Calculated properties

With r2SCAN meta-GGA, we obtain for FeGa2Se4 (#82) a shear modulus of 17.4 GPa, a Young's modulus of 45.8 GPa, a Poisson ratio of 0.32, a density of 4.96 g/cm³, a hydrostatic bulk modulus of 41.3 GPa and a universal anisotropy index of 4.6.
Experiment gives BaZrO3 (Pm-3m) a Debye temperature of 544 K (from elastic constants, ultrasonic pulse echo). Calculations on BaZrO3 (Imma) with r2SCAN meta-GGA yield a bulk over shear modulus of 1.63, a longitudinal sound speed of 6.76 km/s, a transverse sound speed of 3.93 km/s, a mean sound speed of 4.36 km/s, a Debye temperature of 528 K and a minimum lattice thermal conductivity of 1.3 W/(m K).
With HSE06 hybrid DFT, we obtain for RbK2Tl3Cl6 (#12) a calculated band gap of 4.60 eV.
Calculations on ordered Sn0.5Si0.5F3 (#225) with r2SCAN meta-GGA yield a shear modulus of 15.2 GPa, a Young's modulus of 42.1 GPa, a Poisson ratio of 0.38, a density of 3.16 g/cm³, a hydrostatic bulk modulus of 60.9 GPa and a universal anisotropy index of 14.
With r2SCAN+rVV10, we obtain for YSnSe (#139) a mean interband ε2 from 800 to 2500 nm of 6.3.
With r2SCAN meta-GGA, we obtain for Cu2MgSiSe2S2 (#42) a shear modulus of 29.1 GPa, a Young's modulus of 77.1 GPa, a Poisson ratio of 0.32, a density of 4.13 g/cm³, a hydrostatic bulk modulus of 72.8 GPa and a universal anisotropy index of 0.76.
Calculations on Sr2Pd6AuSb (#12) with r2SCAN meta-GGA yield a colour CIELAB (L*) of 79, a colour CIELAB (a*) of -1, a colour CIELAB (b*) of 3 and a colour CIELAB (C*) of 3.
With r2SCAN meta-GGA, we obtain for Sc2NiCuC (#123) a wavelength (dip in reflectance) of 680 nm and a reflectance (dip in reflectance) of 44 %.